| Formula | Space group | experiment | Theory | Remark | Result |
|---|---|---|---|---|---|
| Bi2O2S | R-3 | - | HSE06 | - | computed least direct gap 2.69 eV |
| manganosite (manganese(II) oxide) | - | density 5.365 g/cm³ (manganosite, from cell volume) | HSE06 | - | computed least direct gap 3.61 eV; density 5.43 g/cm³ |
| LuCuOSe | P4/nmm | - | HSE06 | - | computed least direct gap 2.15 eV; density 8.64 g/cm³; energy above competing phases -4 meV/atom |
| Tm₂SeS₂ | C2 | - | HSE06 | 4f levels left out | computed least direct gap 3.32 eV |
| strontium metatantalate (SrTa₂O₆) | Pbcn | SrTa2O6 (Pnma): band gap 4.4 eV (powder, diffuse-reflection absorption spectroscopy); SrTa2O6 (orthorhombic, Pnma): band gap 4.4 eV | HSE06 | - | computed least direct gap 6.08 eV; computed band gap with spin-orbit coupling 6.03 eV; density 7.45 g/cm³; energy above competing phases 39 meV/atom |
| LiLaB₂O₅ | C2 | - | HSE06 | - | computed least direct gap 7.12 eV |
| orthorhombic lanthanum lutetium oxide | - | optical gap 5.6 eV (perovskite) | r2SCANh | - | computed least direct gap 5.91 eV; density 8.23 g/cm³; energy above competing phases -12 meV/atom |
| Li₃Be₂Al₂F₁₃ | P312 | - | r2SCAN | - | computed least direct gap 8.57 eV |
| NaLiMnTe₂ | P3m1 | - | HSE06 | - | computed least direct gap 2.68 eV |
| KNaTiO₃ | C2/c | - | HSE06 | - | computed least direct gap 5.52 eV; density 3.04 g/cm³; energy above competing phases -31 meV/atom |
| KOH·4H₂O | Cm | - | r2SCAN+rVV10 | - | computed least direct gap 5.57 eV |
| PbCdF₆ | R-3 | - | HSE06 | - | computed least direct gap 4.33 eV |
| Ag₂F₅ | C2/m | - | r2SCANh | - | computed least direct gap 1.67 eV; density 4.48 g/cm³ |
| rubidium molybdate (Rb₂MoO₄) | R3m | Rb2MoO4 (C2/m): density 3.85 g/cm³ | r2SCANh | - | computed least direct gap 5.62 eV; density 3.24 g/cm³ |
| Rb₂KFeF₆ | P2₁/c | - | PBEsol | - | computed least direct gap 1.65 eV |
| CsTl4F5 | I-4 | - | HSE06 | - | computed least direct gap 3.63 eV; density 5.92 g/cm³; energy above competing phases 56 meV/atom |
| ZnAlSbTe | R3m | - | HSE06 | - | computed least direct gap 2.05 eV |
| La2NCl3 | Ibam | - | PBE | - | computed least direct gap 3.48 eV |
| Li5MgSnSb | R3m | - | r2SCAN+rVV10 | - | computed least direct gap 1.09 eV |
| MgH(BH₄) | P2₁ | - | HSE06 | - | computed least direct gap 6.01 eV |
| CmTaO₄ | P2/c | - | HSE06 | - | computed least direct gap 5.40 eV |
| CdAl2S4 | I-42m | CdAl2S4 (I-4): band gap 3.82 eV (single crystal, 295 K, transmittance and reflectance); CdAl2S4 (thiogallate, I-4): density 3.06 g/cm³ | HSEsol | - | computed least direct gap 3.69 eV; density 3.20 g/cm³; energy above competing phases 43 meV/atom |
| CsK(ClO₄)₂ | R-3m | - | HSE06 | - | computed least direct gap 8.05 eV |
| CsPbBi | Pc | - | HSE06 | - | computed least direct gap 1.07 eV |
| RbSr₃Sn₃Cl₁₃ | R3 | - | HSEsol | - | computed least direct gap 4.46 eV; computed band gap with spin-orbit coupling 4.33 eV; density 3.27 g/cm³; energy above competing phases 44 meV/atom |
| monoclinic sodium cobalt silicate | - | - | r2SCAN | - | computed least direct gap 2.19 eV |
| RbAgTe | P4/nmm | - | HSEsol | - | computed least direct gap 1.54 eV; density 5.60 g/cm³; energy above competing phases 32 meV/atom |
| Cs₃AuCl₂ | P4/mmm | - | r2SCAN | - | computed least direct gap 3.19 eV |
| TlPrHgTe₃ | Pnma | - | HSE06 | 4f levels left out | computed least direct gap 1.77 eV |
| BeWN₂ | P6₃mc | - | r2SCANh | - | computed least direct gap 2.02 eV; computed band gap with spin-orbit coupling 1.79 eV; density 10.42 g/cm³; energy above competing phases -101 meV/atom |
| KSnSbI₆ | P312 | - | HSE06 | - | computed least direct gap 2.59 eV |
| ordered GeTe₀.₅Se₀.₅ | P6₃mc | - | HSE06 | - | computed least direct gap 0.97 eV |